Calculated properties

ZnLa₂BaO₅ [I4/mcm, No. 140] by RPBE => calculated band gap E_g 3.30 eV; vs measured: optical gap = 4.7 eV (roughly, from a Tauc plot for an indirect gap, at an unstated temperature, by diffuse reflectance, on a powder)
Magnéli phase tetravanadium heptoxide by PBE0 => calculated band gap E_g 2.91 eV; vs measured: band gap = 0.15 eV